First-principles data

Crystal  Space group  System  Functional  Remark  Result  measured
palladium (Pd)  Fm-3m  -  LAK  -  cell volume per atom 16.4 Å3/atom  volume = 14.71 Å³/atom (diffraction)
trilithium tantalate (Li3TaO4)  C2/m  +1% (001) biaxial strain  DFT-PBEsol  without LO-TO splitting  highest Γ-point phonon frequency 744 1/cm  -